DFT results

With HSE, we obtain for rhombohedral As$_2$In$_5$NP$_2$ (R3m) (at a pressure of 2 GPa) a calculated band gap of 0.0 eV.
Calculations on orthorhombic IrPtRhTi (Pmmm) (uniaxial strain ε = -1.5% along [100]) with r²SCAN (remark: without LO-TO splitting) yield a highest zone-center phonon frequency of 225 cm-1.
With r²SCAN, we obtain for tetragonal InNi$_6$Ti (P4/mmm) a density of 8.924 g/cm³, a mean distance to the nearest neighbour of 2.523 Å, a lattice constant a of 3.643 Å, a lattice constant c of 7.220 Å and a mean distance from the Ti site to its 12 nearest neighbours of 2.529 Å.
With GGA-PBEsol, we obtain for rhombohedral MgO$_6$Sc$_2$Si (R-3) a calculated smallest direct gap of 4.777 eV.
Calculations on orthorhombic Mo$_2$P$_4$TaZr (Pmm2) with HSE yield a bulk modulus of 205 GPa.
Calculations on trigonal InLaLi$_2$O$_4$ (P-3m1) with SevenNet-0 (machine-learned potential) yield a volume of 16 Å³/atom.
Calculations on tetragonal MgO$_2$Zn (P-4m2) (+2% biaxial strain parallel to (001), zero out-of-plane strain) with r²SCAN yield an energy relative to the unstrained cell of 8.100 meV/atom and a mean in-plane stress, positive in tension of 5.450 GPa.
With DD-RSH-CAM+SOC, we obtain for triclinic Br$_3$ClCsCu$_2$Tl (P1) (+2.4% biaxial strain parallel to (001), zero out-of-plane strain) a calculated smallest direct gap of 5.273 eV.
Calculations on trigonal Al$_3$N$_6$Sc$_2$Y (P3m1) with GGA-PBEsol yield a lowest optical phonon at the zone centre (negative if imaginary) of 93.92 cm⁻¹, a mean lattice thermal conductivity at 300 K of 9.425 W/(m K), a lattice thermal conductivity across the c axis at 300 K of 10.04 W/(m K) and a mean lattice thermal conductivity at 300 K with a single isotope of each element of 9.426 W/(m K).
With r²SCAN, we obtain for tetragonal AsK$_2$PSr$_2$ (P-4m2) a lowest optical phonon at the zone centre (negative if imaginary) of 72.28 cm⁻¹, a mean electronic relative permittivity of 5.143 and a long-wavelength refractive index (mean over directions) of 2.268.
Experiment gives CoPt (P4/mmm) a formation enthalpy of -25 kJ/mol, or -0.13 eV/atom (thermochemical compilation). With GGA-PBEsol, we obtain for orthorhombic CoPt (Pmma) (remark: not the ground state) a formation energy of 0.0 eV/atom.
Calculations on tetragonal Ag$_4$ScTa$_3$ (I4mm) with HSE12 yield a calculated band gap of 0.0 eV.